Calculated properties

1. melilite-type Sr₂MnGe₂OS₆, no spin: HISS calculated band gap Eg 0.0 eV [experiment: Sr2MnGe2OS6 (tetragonal, P-421m): band gap = 3.51 eV]
2. Cs₂MoI₃Br₃ [P3̄m1, #164]: PET-OMat-S (machine-learned potential) mean atomic volume 43 Å^3/atom
3. Sr₅MoCr₄O₁₅ [P1, #1]: PBE+U E_form -2.7 eV per atom
4. Cu₃Ag₆In₂ [C2/m, #12], on the lattice of Au3Ag6In2: DFT-PBEsol electronic DOS in a window of about ±0.4 eV centered on the Fermi energy 0.300 states/eV per atom
5. ordered Sc₀.₆₂₅Ga₀.₃₇₅N [Cmm2, #35]: DSH calculated band gap Eg 2.4 eV
6. ZnHfO₃ [R3̄, #148]: PET-OMat-S (machine-learned potential) c44 17.64 GPa, VRH Poisson's ratio 0.410, polycrystalline P-wave velocity 4.845 km s⁻¹, transverse elastic wave velocity in the polycrystal 1.892 km s⁻¹, Debye temperature from elastic constants 280.0 K
7. Ni3CuAl2 [P3m1]: DFT-PBEsol E_form -0.2 eV per atom
8. Pb₂Cd₃SeTe₄ [I4mm, #107]: DFT-PBEsol E_form -0.3 eV per atom
9. wurtzite InSb [P63mc], at 1 GPa: WC mean atomic volume 34 Å^3/atom [experiment: InSb (F-43m) at ambient pressure: volume = 34.12 Å³/atom (diffraction)]
10. Rb₂GeH₅F [I4mm, #107]: DFT-r2SCAN me* 0.53 mₑ
11. Li12As2BiP [Imm2], -2.4% uniaxial strain along [010]: DFT-r2SCAN calculated direct band gap 1.732 eV
12. Cs₂AgCoCl₆ [P3̄m1, #164], on the lattice of Rb2AgCoCl6: B3LYP calculated band gap Eg 2.8 eV